Bi4O3(BO3)2 (P21/c): theory against experiment

Volume: measured: 13.55 Å³/atom (diffraction) | calculated: BLYP 14.84 Å³/atom; GGA-PBE 14.14 Å³/atom; revPBE+D3 13.68 Å³/atom; HSEsol 13.26 Å³/atom; HSE06 13.8 Å³/atom; r²SCAN 13.65 Å³/atom; LDA 13 Å³/atom; GGA-PBEsol 13.45 Å³/atom; PBE+D3 13.69 Å³/atom; r2SCAN0 13.49 Å³/atom; r2SCANh 13.58 Å³/atom; HSE06+D3 13.21 Å³/atom; PBE0 13.76 Å³/atom; r2SCAN+D3 13.45 Å³/atom
Band gap: measured: 3.02 eV | calculated: r2SCANh 3.99 eV; HSE06 4.00 eV; GGA-PBE 2.87 eV; r²SCAN 3.28 eV; PBE+D3 2.89 eV; GGA-PBEsol 2.85 eV; DD-RSH-CAM with spin-orbit coupling 4.31 eV; BLYP 2.80 eV; revPBE 2.95 eV; r2SCAN+D3 3.28 eV; r2SCAN+D4 3.28 eV; LDA 2.84 eV; revPBE+D3 2.95 eV; PBE0 4.80 eV